{"compound": "BaSbAsO6", "space_group": "P312", "system": "neutral H interstitial (H_i), supercell of 27 atoms", "method": "DSH", "remark": "doubtful", "computed largest gap near EF [eV]": 3.277}
{"compound": "Mn2CoO6", "system": "2D sheet", "method": "HISS", "computed largest gap near EF [eV]": 3.910, "computed gap between the highest occupied and lowest unoccupied levels [eV]": 3.910, "largest local spin magnetic moment μ_spin [μB]": 2.795}
{"compound": "LiSrBi", "space_group": "Pnma", "system": "neutral Bi vacancy, 24-atom cell", "method": "optB88-vdW", "remark": "doubtful: the moment doesn't fit the electron count, so bands are partly filled on this k-mesh", "computed largest gap near EF [eV]": 0.404, "computed gap between the highest occupied and lowest unoccupied levels [eV]": 0.000}
{"compound": "Ti2HgCl4", "space_group": "C2/m", "system": "Br substituting for Cl (site 2 of 2), 6.25% Br", "method": "LDA", "remark": "doubtful: the cells may differ in a second way, such as a distortion that only some of them made, so their differences needn't come from the stated change", "computed largest gap near EF [eV]": 0.201, "computed gap between the highest occupied and lowest unoccupied levels [eV]": 0.201}
{"compound": "Cu2CdGeS2Te2", "space_group": "C2", "system": "Zn on the Cd site (ZnCd), substituted fraction x = 1/4", "method": "EV93", "computed largest gap near EF [eV]": 0.411, "computed gap between the highest occupied and lowest unoccupied levels [eV]": 0.411}
{"compound": "vacancy-ordered double perovskite Cs2TeBr6", "space_group": "Fm-3m", "experiment": "optical gap 1.9 eV (powder, absorption edge)", "method": "PBEsol+D3", "computed largest gap near EF [eV]": 1.697, "computed gap between the highest occupied and lowest unoccupied levels [eV]": 1.697}
{"compound": "Pb5SSe2Te2", "space_group": "C2/m", "system": "neutral missing Se atom (VSe), supercell of 30 atoms", "method": "HSE06", "computed largest gap near EF [eV]": 0.923, "computed gap between the highest occupied and lowest unoccupied levels [eV]": 0.923}
{"compound": "CaNi4O8", "space_group": "R-3m", "system": "P on the O site (PO) (site 2 of 2), 12.5% P doping", "method": "LDA+U", "remark": "doubtful: the cells may differ in a second way, such as a distortion that only some of them made, so their differences needn't come from the stated change", "computed largest gap near EF [eV]": 0.343, "computed gap between the highest occupied and lowest unoccupied levels [eV]": 0.343}